We ran HSE06 hybrid DFT on Y5N in R-3m and found that its computed energy gap is 0.00 eV.
Experimentally, Sn3O4 (P21/c) has a band gap of 2.46 eV (powder, nanostructure, UV-vis diffuse reflectance). We ran HSE06 hybrid DFT on monoclinic tin oxide Sn₃O₄ in P2₁/c and found that its computed maximum gap around the Fermi energy is 2.773 eV and its computed E_LUMO − E_HOMO is 2.773 eV.
When Ga substituting for Al in YAlGe in I4/mmm (1 in 10) is calculated with GGA-PBEsol, the substitution energy is 0.09 eV.
When vanadium at the Mo position in trigonal sodium molybdenum chloride Na₃MoCl₆ in P3̄1c (sublattice concentration 1/4) is calculated with DFT-LDA, the computed maximum gap around the Fermi energy is 1.110 eV and the computed E_LUMO − E_HOMO is 0.000 eV.
We ran r2SCAN+rVV10 on the tetragonal Co-Sn compound CoSn₂(100) surface in I4/mcm (film 6.3 angstroms in thickness) and found that its work function Φ is 4.30 eV.
When the orthorhombic calcium scandium oxide Ca₂ScO₃(001) surface in Immm (film 14.8 angstroms in thickness) is calculated with HSE03 (remark: doubtful: it includes the strain energy of another functional's geometry), the surface energy σ is 0.52 J/m².
When the tetragonal sodium beryllium phosphide NaBeP(100) surface in P4/nmm (film 11.2 angstroms in thickness) is calculated with HSE06 hybrid DFT, the average nearest-neighbour interatomic distance is 2.402 Å, the slab thickness between the outermost nuclei is 9.741 Å and the separation of the closest pair of atoms is 2.121 Å.
We ran MACE-MPA-0 (machine-learned potential) on the tetragonal zirconium gallium selenide ZrGaSe(100) surface in P4/nmm (film 5.5 angstroms in thickness) and found that its surface energy σ is 1.19 J/m².